ScZrGa (I4mm) by OFR2 → ΔHf -0.41 eV per atom
alpha-CO (P213) by RS-DDH → computed VBM–CBM gap 12.09 eV
La2LuScO6 (P-6m2) by PBEsol → volume per atom 18.9 A^3/atom
YAlO3 (P21/m) by LDA → conduction-band effective mass 0.47 m_e
VPO5 (P4/nmm) by evGW0@r²SCAN → computed min. direct gap 4.510 eV
Zr2Ti2SnSb (I4mm) by HSE12s → volume per atom 20.5 A^3/atom
BaCaSb (P4/nmm) by PET-OMat-S (machine-learned potential) → volume per atom 38.0 A^3/atom
ordered PdNiGe0.5Si0.5 (P4mm) by HSE06 → volume per atom 12.9 A^3/atom
RhPt5 (Cmmm) by PBEsol (remark: without LO-TO splitting) → highest Γ-point phonon frequency 206 cm^-1
LiAlC2O6 (R-3) by r2SCAN → computed VBM–CBM gap 5.40 eV
La3O4I (P4/mmm) by r2SCAN → ΔHf -3.49 eV per atom
Sc3HfGa2C2 (P3m1) by PBEsol → lowest zone-center optical phonon frequency (negative if imaginary) 58.01 cm^-1
CaCdZnTe2Se (C2) by PBEsol → ΔHf -0.74 eV per atom
AgNiGaAl (P4mm) by LDA → near-Fermi-level density of states (DOS, window half-width ≈ 0.2 eV) 0.256 states/eV per atom, avg. Fermi velocity vF 8.640 10⁵ m/s
ordered Ga1.5Al0.5NAs (Cmm2) by HSE06 → computed VBM–CBM gap 0.00 eV
WPt3 (I4/mmm) by r2SCAN → ΔHf -0.25 eV per atom
Pb4SSe2Te (P4mm) by PET-MAD-S 1.6 (machine-learned potential) (remark: without LO-TO splitting) → highest Γ-point phonon frequency 192 cm^-1
Mg3MoP4 (Pmn21), under uniaxial strain of +1% in the [100] direction by TM → computed VBM–CBM gap 0.81 eV
ZrSn3Te5Se3 (P1) by OFR2 → near-Fermi-level density of states (DOS, window half-width ≈ 0.4 eV) 0.501 states/eV per atom
GaAl6P7 (I-4m2) by r²SCAN+rVV10 → harmonic average of the effective mass of holes over crystal directions 0.352 m_e
ZrCoAl5 (P4/mmm) by r2SCAN → D_calc 4.241 g/cc, mean NN distance 2.552 Å, cell parameter a 4.089 Å, lattice parameter c 6.675 Å, ⟨d⟩ from the Zr site to its 12 NNs 2.893 Å
1T-PdSe2 (P-3m1), at 10 GPa by PBEsol → volume per atom 17.4 A^3/atom; vs experimental value: PdSe2 (Pbca) at ambient pressure: volume 21.20 Å³/atom (diffraction)
Mg2HfTiAg8 (Immm) by GAM → volume per atom 18.9 A^3/atom
Ca2CdIBr5 (Cm), under uniaxial strain of +2.4% in the [010] direction by r²SCAN+D3(BJ) → lowest zone-center optical phonon frequency (negative if imaginary) 31.76 cm^-1